First-principles data

According to PW91, the (100) facet of D0a MoNi3 (4.2 Å thick) has a work function φ of 4.87 eV.
According to WC, the (10-10) facet of PtTe2 (platinum ditelluride) in P-3m1 (7.0 Å thick) has a work function φ of 4.96 eV. When PtTe2 (1T, P-3m1) is measured, the work function is 4.65 eV (single crystal, (001) face, ultraviolet photoelectron spectroscopy).
At the r2SCAN meta-GGA level, a (111) thin film of Ni3Pd (with a thickness of about 8 Å) shows a work function φ of 4.68 eV.
At the DFT (PBE) level, a (110) film of MgTiAgTl (about 10 Å thick, with Ga for the outermost Tl) shows a work function φ of 4.05 eV.
According to DFT (PBE), the (110) facet of beta′-TiNi2Al (6.3 Å thick) has a work function φ of 4.17 eV.
According to r2SCAN+SOC, the (10-10) facet of LaPtIn in P-62m (6.7 Å thick) has a work function φ of 2.66 eV.
According to DFT (PBEsol), the (010) facet of MgAgN in Pnma (5.4 Å thick) has a work function φ of 4.40 eV.
According to r2SCAN meta-GGA, a (100) thin film of Ta6C5Si (around 10 Å thick, {110} surface in the parent cubic setting) has a work function φ of 3.84 eV.
At the PBE+SOC level, a (110) film of TiH2 (about 8 Å thick, with Lu for the outermost Ti) shows a work function φ of 2.75 eV.
At the PW91 level, the (010) facet of TaMo5 in Cmmm (20.2 Å thick) shows a work function φ of 4.23 eV.
According to rSCAN, an atomically thin sheet of ordered W0.5Mo0.5Te1.5S0.5 (remark: doubtful) has a work function φ of 5.20 eV.
According to DFT (PBEsol), an atomically thin sheet of graphite (carbon) in P63/mmc (3-layer) (remark: doubtful) has a work function φ of 4.38 eV. When C (graphene, P63/mmc) is measured, the work function is 4.34 eV (monolayer, film).
According to DFT-LDA, an atomically thin sheet of ZrSeTe in P3m1 (layer number N = 1) has a work function φ of 5.20 eV.
At the rev-vdW-DF2 level, the (10-10) facet of CSi2 in P-3m1 (11.1 Å thick) shows a work function φ of 4.89 eV.
At the PW91 level, the (001) facet of WGeSi in Cmcm (9.2 Å thick) shows a work function φ of 4.52 eV.
At the r2SCAN meta-GGA level, the (11-20) surface of RuNiGe4 in R-3m (8.1 Å film) shows a work function φ of 4.62 eV.
At the DFT (PBE) level, an atomically thin sheet of YCl (yttrium monochloride) in R-3m (layer number N = 1) shows a work function φ of 4.76 eV.
According to r2SCAN meta-GGA, the (100) surface of Ag3Al in Pmmn (4.6 Å film) (remark: doubtful) has a work function φ of 4.33 eV.
At the DFT (PBEsol) level, the (10-10) facet of NbCrGe in P-62m (5.8 Å thick) (remark: doubtful) shows a work function φ of 4.43 eV.
At the r2SCAN meta-GGA level, the (10-10) facet of breithauptite (nickel antimonide) in P63/mmc (13.7 Å thick) shows a work function φ of 4.68 eV.
According to DFT (PBE), the (111) facet of Tl (thallium) in Im-3m (16.1 Å thick) has a work function φ of 3.56 eV. As measured, Tl (β, Im-3m) has a work function of 3.78 eV (polycrystal, 533 K, photoemission).
At the DFT (PBEsol) level, the (111) facet of Au3Zn in Pm-3m (9.3 Å thick) (remark: doubtful) shows a work function φ of 5.13 eV.
According to DFT (PBEsol), the (001) surface of Ru2Al3 in I4/mmm (21.4 Å film) has a work function φ of 3.32 eV.
According to DFT (PBE), a (100) thin film of Ag2NiSn (~9 Å thick, indexed on the ordered crystal's axes) has a work function φ of 4.47 eV.
At the revPBE level, a (100) thin film of WP (tungsten phosphide) (about 11 Å thick, with antimony in place of the outermost phosphorus) shows a work function φ of 4.58 eV.
According to DFT (PBE), the (100) surface of InBi in P4/nmm (9.9 Å film) has a work function φ of 3.95 eV.
According to r2SCAN+SOC, the (100) facet of PbSiGe2 in Pmn21 (10.5 Å thick) has a work function φ of 4.70 eV.
According to LDA+SOC, a (010) thin film of TiSi (titanium monosilicide) (about 8 Å thick, with hafnium in place of the outermost titanium) has a work function φ of 3.85 eV.
At the DFT-LDA level, the (100) facet of MnP-type nickel germanide (5.3 Å thick) shows a work function φ of 4.64 eV.
At the DFT (PBE) level, the (110) surface of Cu in Fm-3m (3.9 Å film) shows a work function φ of 4.43 eV. In experiments on the (110) surface of Cu (Fm-3m), the work function is 4.5 eV (single crystal, (110) face, angle-resolved photoemission).
At the PBE+D3(BJ) level, Sb at the Te position (Sb_Te) in a sheet of WSTe (14.3% Sb-doped) (remark: doubtful) shows a work function φ of 5.54 eV.
According to HSE06 hybrid DFT, a (001) thin film of HfPdSi (with a thickness of about 11 Å) has a work function φ of 3.85 eV.